rhombohedral Li2 O6 Os1 Ta1 [No. 146] was studied in PBEsol, where its density of states within about 0.2 eV of the Fermi level equals 0.309 states/eV per atom, its spin polarisation near the Fermi level equals 35.77 % and its largest spin moment on one atom equals 1.710 μB.
Within LDA, tetragonal Al2 O6 Sr1 Zr1 [No. 123] (remark: doubtful: it includes the strain energy of another functional's geometry) is found to have a formation energy of -3.4 eV per atom.
Within SevenNet-0 (machine-learned potential), NaLiTa2O6 [Pmm2] is found to have a lowest optical phonon at the zone centre (negative if imaginary) of 69.30 cm⁻¹.
Within PBEsol, orthorhombic Al1 Ga1 Mg1 O4 [No. 74] is found to have a longest distance from Al to its first shell of neighbours of 1.939 Å.
Within MACE-MPA-0+D3(BJ) (machine-learned potential), LiMnO2 [P-1] (-1.5% biaxial strain in the (001) plane) is found to have a volume of 9 Å³ per atom. As measured, unstrained LiMnO2 (Pmmn) has a volume of 9.23 Å³/atom (diffraction).
Within PBE, cubic Cs2 F6 Pb1 [No. 225] (using the Cs₂GeF₆ cell parameters) is found to have a static dielectric constant of 6.
trigonal Al3 As2 P1 [No. 156] was studied in MACE-MPA-0 (machine-learned potential), where its elastic constant C44 equals 33.40 GPa.
Within PBE, orthorhombic Nb1 O5 Ta1 [No. 63] (remark: doubtful: it includes the strain energy of another functional's geometry) is found to have a formation energy of -2.7 eV per atom.
Within PBEsol, tetragonal ordered CaCl₀.₄Br₁.₆ [No. 85] is found to have a density of 3.802 g/cm³, a mean distance to the nearest neighbour of 2.890 Å, a lattice constant a of 10.93 Å, a lattice constant c of 6.662 Å and a mean distance from the Ca site to its 8 nearest neighbours of 2.997 Å.
Within HSE06@PBE, trigonal ordered W₀.₅Mo₀.₅Te₂ [No. 164] (ε_biax = -1.6% in the (0001) plane) is found to have a theoretical smallest direct gap of 1.606 eV.
V2CSi [R-3m] was studied in PET-OMat-S (machine-learned potential), where its volume equals 12 Å³ per atom.
Within PBE, tetragonal ordered Cd₀.₅Zn₀.₅Te [No. 115] (-0.8% [001] uniaxial strain) is found to have a lowest optical phonon at the zone centre (negative if imaginary) of 45.13 cm⁻¹.
Ge3Si3N8 [Pm] was studied in mBJ, where its theoretical band gap equals 4.3 eV.
Within LDA, orthorhombic Ag1 Ga1 S1 Se1 [No. 24] ((001)-plane biaxial strain: -3%, cell clamped out of plane) is found to have an electron effective mass of 0.09 electron masses.
Within PBE, tetragonal C1 Hf1 N1 Ti1 [No. 123] (remark: without LO-TO splitting) is found to have a highest zone-center phonon of 620 cm⁻¹.
tetragonal Ba1 Ca1 O8 W2 [No. 82] (ε_biax = -1.5% in the (001) plane) was studied in PET-OMAD-S (machine-learned potential), where its volume equals 14 Å³ per atom.
Within r²SCAN0, monoclinic Mn1 P1 Te3 [No. 5] is found to have a largest spin moment on one atom of 3.985 μB.
tetragonal Cd3 Zr1 [No. 139] was studied in r2SCAN, where its density of states within about 0.2 eV of the Fermi level equals 0.435 states/eV per atom.
trigonal Ir2 Pb2 Tl1 [No. 164] (+2.4% [0001] uniaxial strain) was studied in PBE, where its density of states at the Fermi level equals 0.359 states/eV per atom.
rhombohedral Al10 Mo1 Nb1 [No. 148] was studied in PBE, where its density of states within about 0.4 eV of the Fermi level equals 0.223 states/eV per atom.
Within SevenNet-0 (machine-learned potential), hexagonal O2 Ti1 [No. 180] (ε_biax = -3% in the (112̄0) plane) is found to have an energy relative to the unstrained cell of 8.223 meV/atom and a mean in-plane stress, positive in tension of -2.231 GPa.
ZrVCoSi2 [I-4m2] was studied in PBEsol, where its density of states within about 0.2 eV of the Fermi level equals 0.726 states/eV per atom, its spin polarisation near the Fermi level equals 4.08 % and its largest spin moment on one atom equals 0.876 μB.
Within PET-MAD-S 1.6 (machine-learned potential), rhombohedral C1 Mo1 Nb1 Si1 [No. 160] is found to have an elastic constant C44 of 105.9 GPa, a Poisson's ratio (Hill average) of 0.328, a longitudinal speed of sound in a polycrystal of 6.887 km/s, a transverse speed of sound in a polycrystal of 3.486 km/s and an elastic Debye temperature of 488.7 K.
An ultrathin sheet of Cl2 Hg1 was studied in r2SCAN (remark: without LO-TO splitting), where its highest zone-center phonon equals 223 cm⁻¹.
An ultrathin sheet of ordered Hf₀.₅Ti₀.₅S₂ (biaxial strain ε_∥ = +3%) was studied in PBE, where its mean distance to the nearest neighbour equals 2.493 Å, its height between the outermost atoms equals 2.808 Å, its shortest distance from Hf to its first shell of neighbours equals 2.560 Å and its longest distance from Hf to its first shell of neighbours equals 2.565 Å.
TiNbCN [R3m] (on the lattice of ZrNbCN) was studied in PBEsol, where its mean distance to the nearest neighbour equals 2.232 Å and its mean distance from the Ti site to its 6 nearest neighbours equals 2.244 Å.
Within PBEsol, orthorhombic La1 O1 S1 [No. 64] (+1.5% [100] uniaxial strain, lateral dimensions fixed) is found to have a theoretical smallest direct gap of 1.847 eV.
tetragonal O4 Sc1 Ta1 [No. 115] was studied in LDA (remark: doubtful), where its electron effective mass equals 0.62 electron masses.
theta-TaN [P-6m2] was studied in optB88-vdW (remark: without LO-TO splitting), where its highest zone-center phonon equals 534 cm⁻¹.
Within PET-OMat-S (machine-learned potential), CoNi3Si2 [P-3m1] is found to have a shear modulus (Hill average) of 63.50 GPa, a Young's modulus (Hill average) of 173.2 GPa, an elastic constant C11 of 344.4 GPa, an elastic constant C12 of 223.3 GPa, an elastic constant C13 of 111.1 GPa and an elastic constant C33 of 340.8 GPa.
rutile RuO₂ (ε_biax = +1.2% in the (001) plane) was studied in GFN1-xTB (tight binding), where its volume equals 11 Å³ per atom. Experimentally, unstrained RuO2 (P42/mnm) has a volume of 10.45 Å³/atom (diffraction).
orthorhombic Ge1 O8 Si2 Sn1 [No. 35] was studied in PBE, where its longest distance from Si to its first shell of neighbours equals 1.923 Å.